Calculated properties

1. Cs3Ta6Sn2Sb8 (R-3m, No. 166): r²SCAN+rVV10 average volume per atom 29.8 Å^3/atom
2. CsLiTl2O4 (R3m, No. 160): r2SCAN average volume per atom 15.7 Å^3/atom
3. zirconium pyroarsenate (C2/c, No. 15): r2SCAN average volume per atom 16.8 Å^3/atom
4. BaPd(BO3)2 (R-3, No. 148): r²SCAN+rVV10 average volume per atom 12.3 Å^3/atom
5. dinickel silicide (I4/mmm, No. 139): PBE average volume per atom 11.0 Å^3/atom; vs experiment: Ni2Si (P63/mmc): volume = 10.22 Å³/atom (diffraction)
6. NaVN2 (I-42d, No. 122): r2SCAN average volume per atom 13.4 Å^3/atom
7. AlB2-type ThAl2: r2SCAN average volume per atom 23.4 Å^3/atom; vs experiment: volume = 23.13 Å³/atom (diffraction)
8. ZnBeTe2 (Pna21): HSE06 average volume per atom 25.4 Å^3/atom